Computed values

PBE+U predicts that orthorhombic perovskite FeTbO3 has a total (electronic + ionic) dielectric constant of 28.9. In the lab, it shows a static permittivity of 20.5 (orthorhombic perovskite, single crystal, along a, 300 K, infrared reflectivity fit).

BLYP gives cubic NdB6 (Pm-3m) a formation energy per atom of -0.47 eV/atom. Experiment gives it a formation enthalpy of -327 kJ/mol (at 298 K).